Calculated properties

Task: estimate the MACE-MPA-0 (machine-learned potential) result for MnFeNi6 in P4/mmm (remark: without LO-TO splitting).
Answer: highest-frequency Γ mode without LO–TO splitting 265 cm^-1

Task: estimate the GGA-PBEsol result for A-type lanthana ([1-100], [11-20] shear strain component = +2.25%) (remark: without LO-TO splitting).
Answer: highest-frequency Γ mode without LO–TO splitting 439 cm^-1
As measured, unstrained La2O3 (P-3m1) has a highest zone-centre phonon of 408 cm⁻¹ (single crystal, Raman spectroscopy).

Q: What does PET-MAD-S 1.6 (machine-learned potential) give for Cu3SbS4 in I-43m (remark: without LO-TO splitting)?
A: The highest-frequency Γ mode without LO–TO splitting is 415 cm^-1.
Experiment gives Cu3SbS4 (I-42m) a highest zone-centre phonon of 344 cm⁻¹ (film, Raman).

Task: estimate the SevenNet-l3i5 (machine-learned potential) result for Zr3GeO8 in Immm (remark: without LO-TO splitting).
Answer: highest-frequency Γ mode without LO–TO splitting 761 cm^-1

Q: What does GGA-PBE give for HgSe2 in Pa-3 (using the HgS2 cell parameters) (remark: without LO-TO splitting)?
A: The highest-frequency Γ mode without LO–TO splitting is 266 cm^-1.

Q: What does GGA-PBE give for ordered ZnS0.75Te0.25 in Cm (remark: without LO-TO splitting)?
A: The highest-frequency Γ mode without LO–TO splitting is 293 cm^-1.

Q: What does GGA-PBE give for Sn3Ge3As8 in R3 (remark: without LO-TO splitting)?
A: The highest-frequency Γ mode without LO–TO splitting is 243 cm^-1.

Q: What does GGA-PBEsol give for Ca2LaTaO6 in Pmm2 (remark: without LO-TO splitting)?
A: The highest-frequency Γ mode without LO–TO splitting is 811 cm^-1.

Q: What does PET-MAD-S 1.6 (machine-learned potential) give for antifluorite potassium hexachlorostannate(IV) ((001) in-plane biaxial strain of +2.25%) (remark: without LO-TO splitting)?
A: The highest-frequency Γ mode without LO–TO splitting is 315 cm^-1.
Experiment gives unstrained K2SnCl6 (Fm-3m) a highest zone-centre phonon of 322 cm⁻¹ (powder, Raman spectroscopy).

Q: What does PET-MAD-S 1.6 (machine-learned potential) give for HfTa2 in Fd-3m (remark: without LO-TO splitting)?
A: The highest-frequency Γ mode without LO–TO splitting is 207 cm^-1.

Q: What does Stillinger-Weber (force field) give for ordered Hg0.5Zn0.5S0.5Se0.5 in R3m (remark: without LO-TO splitting)?
A: The highest-frequency Γ mode without LO–TO splitting is 408 cm^-1.

Q: What does r²SCAN give for TiHfCN in P4/mmm (+0.8% [001] uniaxial strain) (remark: without LO-TO splitting)?
A: The highest-frequency Γ mode without LO–TO splitting is 607 cm^-1.

Q: What does MACE-MPA-0 (machine-learned potential) give for NaCl-type cesium hydride (remark: without LO-TO splitting)?
A: The highest-frequency Γ mode without LO–TO splitting is 506 cm^-1.

Task: estimate the PET-OMAD-S (machine-learned potential) result for ZrWC in P3m1 (remark: without LO-TO splitting).
Answer: highest-frequency Γ mode without LO–TO splitting 609 cm^-1

Q: What does LDA give for nickel disilicide in Fm-3m (remark: without LO-TO splitting)?
A: The highest-frequency Γ mode without LO–TO splitting is 333 cm^-1.

Q: What does GGA-PBEsol give for Sc3Al2GaN6 in C2/m (remark: without LO-TO splitting)?
A: The highest-frequency Γ mode without LO–TO splitting is 669 cm^-1.

Q: What does PET-OMat-S (machine-learned potential) give for Sc6Y2CN in Fm-3m (remark: without LO-TO splitting)?
A: The highest-frequency Γ mode without LO–TO splitting is 291 cm^-1.

Task: estimate the r²SCAN result for CaMgFeH6 in F-43m (remark: without LO-TO splitting).
Answer: highest-frequency Γ mode without LO–TO splitting 1839 cm^-1

Q: What does SevenNet-l3i5 (machine-learned potential) give for ordered Hg0.8Mg0.2Se0.2Te0.8 in I-4 (remark: without LO-TO splitting)?
A: The highest-frequency Γ mode without LO–TO splitting is 230 cm^-1.

Q: What does SevenNet-l3i5 (machine-learned potential) give for Hg3Al2S6 in R3 (remark: without LO-TO splitting)?
A: The highest-frequency Γ mode without LO–TO splitting is 425 cm^-1.

Task: estimate the GGA-PBEsol result for rutile-type tungsten dioxide (remark: without LO-TO splitting).
Answer: highest-frequency Γ mode without LO–TO splitting 743 cm^-1

Task: estimate the GGA-PBE result for an ultrathin sheet of AgBP2S6 (remark: without LO-TO splitting).
Answer: highest-frequency Γ mode without LO–TO splitting 664 cm^-1

Task: estimate the PBE+D3(BJ) result for ordered W0.5Mo0.5S2 in P-3m1 ((0001) in-plane biaxial strain of +1%) (remark: without LO-TO splitting).
Answer: highest-frequency Γ mode without LO–TO splitting 464 cm^-1

Task: estimate the PET-MAD-S 1.6 (machine-learned potential) result for WSi3C4 in P3m1 (remark: without LO-TO splitting).
Answer: highest-frequency Γ mode without LO–TO splitting 861 cm^-1